Computed values

Experimentally, FeSe2 (Pnnm) has a = 4.801, b = 5.787, c = 3.586 Å (single crystal, on the paper's own axes). At the revPBE level, marcasite-type iron diselenide [Pnnm, #58] shows a unit-cell edge length a of 4.832 Å, a lattice constant b of 5.811 Å and a lattice parameter c of 3.621 Å. According to B3LYP, MnNb2O6 [Pbcn] has a theoretical bandgap energy of 4.02 eV. According to r2SCAN, rhombohedral ClF<sub>6</sub>Na<sub>3</sub>Sn<sub>2</sub> [R-3c, #167] has a ΔE<sub>f</sub> of -2.57 eV per atom. Measurements on KNiF3 (Pm-3m) find a shear modulus of 45.6 GPa (VRH average of elastic constants of Rousseau et al.) and a Poisson's ratio of 0.273 (perovskite, 298 K, Hill average of measured single-crystal constants, ultrasonic pulse). According to MS2, perovskite KNiF3 [Pm-3m] has an isotropic modulus of rigidity of 46.3 GPa, an aggregate Young's modulus of 118 GPa, a Poisson's ratio (polycrystalline average) of 0.277, a C11 of 170 GPa, a C12 of 47.9 GPa and a C13 of 47.9 GPa. At the PBE level, Ag6Mo10O33 [P-1] (remark: it relaxed far from the starting structure; of the electrons alone, at long wavelengths) shows an optical refractive index of 2.22 and a n<sub>max</sub> − n<sub>min</sub> of 0.349. Experimentally, Be4B (P4/nmm) has a shear modulus of 135 GPa (ceramic, contains BeO and BeB2 impurities and some porosity) and a Poisson's ratio of 0.094 (ceramic, 1.5% voids). According to MS2, tetragonal tetraberyllium boride [P4/nmm, #129] has an isotropic modulus of rigidity of 154 GPa, an aggregate Young's modulus of 340 GPa, a Poisson's ratio (polycrystalline average) of 0.103, a C11 of 382 GPa, a C12 of -9.4 GPa and a C13 of 57.3 GPa. According to vdW-DF3-opt2, orthorhombic Al<sub>2</sub>Fe<sub>3</sub>Si<sub>4</sub> [Cmcm, #63] has a m<sub>spin</sub>(Fe) of 0.00 μB. Experiment gives LaAlO3 (R-3c) a bulk modulus of 195.8 GPa (average of Carpenter et al.'s measured elastic constants). According to PBEsol, Reuss's bound at 300 K, on the crystal relaxed again in that, rhombohedral LaAlO3 [R-3c] has an incompressibility of 187 GPa. Experimentally, BAs (F-43m) has a = 4.783 Å (zincblende, single crystal). At the r²SCAN-L level, zinc blende boron arsenide shows a unit-cell edge length a of 4.800 Å. Experiment gives RbH2PO4 (I-42d) a = 7.586, c = 7.254 Å (paraelectric tetragonal, 150 K, 5 K above Curie temperature, neutron diffraction). At the BEEF-vdW level, RDP (rubidium dihydrogen phosphate) [I-42d, #122] shows a unit-cell edge length a of 7.686 Å and a lattice parameter c of 7.479 Å. At the HSEsol level, layered LiCoO2 [R-3m] shows a theoretical bandgap energy of 4.21 eV. At the PBE level, Hg7InS6Cl5 [P-1] shows a unit-cell edge length a of 7.680 Å, a lattice constant b of 11.095 Å, a lattice parameter c of 14.224 Å, an angle between the b and c axes of 110.74 °, an angle between the a and c axes of 107.26 ° and a unit-cell parameter γ of 90.77 °. Experimentally, LuPO4 (I41/amd) has a formation enthalpy of -1956 kJ/mol (powder, 298.15 K, oxide-melt solution calorimetry). According to B3LYP, zircon-type lutetium phosphate has a ΔE<sub>f</sub> of -3.22 eV per atom. At the LAK level, Li3NiCoMnO6 [C2] shows a m<sub>spin</sub>(Ni) of 1.65 μB and a m<sub>spin</sub>(Mn) of 2.64 μB. According to B3LYP, inverse spinel magnesium indium sulfide [Imma, #74] (using the r²SCAN-relaxed structure) has a theoretical E<sub>g</sub> (direct) of 2.24 eV. According to r²SCAN+rVV10, tetragonal Ag<sub>2</sub>Gd [I4/mmm, #139] has a ΔE<sub>f</sub> of -0.25 eV per atom. At the BLYP level, triclinic copper tungstate [P-1, #2] shows a C33 of 140 GPa, a C44 of 57.8 GPa and a C66 of 55.1 GPa. At the r²SCAN0 level, calcite-type zinc carbonate shows a theoretical bandgap energy of 7.13 eV. In experiments on Cs2CdGe3Se8 (P212121), the band gap is 2.49 eV (orthorhombic). According to r²SCANh, Cs2CdGe3Se8 [P212121] (on the r2SCAN+rVV10 structure) has a theoretical bandgap energy of 2.41 eV. Experimentally, FeCr2O4 (Fd-3m) has a = 8.361 Å (spinel). At the r²SCANh level, spinel iron chromite shows a unit-cell edge length a of 8.353 Å. At the HSEsol level, tetragonal Ba<sub>4</sub>Ga<sub>4</sub>Se<sub>12</sub>Sn [P-42<sub>1</sub>c, #114] shows a ΔE<sub>f</sub> of -1.36 eV per atom. According to HSEsol, orthorhombic barium nickel fluoride [Cmc2<sub>1</sub>, #36] has a ΔE<sub>f</sub> of -3.27 eV per atom. Experimentally, In2S5Zn2 (R3m) has a volume of 22.00 Å³/atom (diffraction). According to r²SCANh, rhombohedral In<sub>2</sub>S<sub>5</sub>Zn<sub>2</sub> [R3m, #160] has a volume of 22.1 Å3/atom. According to LAK, 211 MAX phase AlCTa<sub>2</sub> has a C33 of 349 GPa, a C44 of 162 GPa and a C66 of 109 GPa.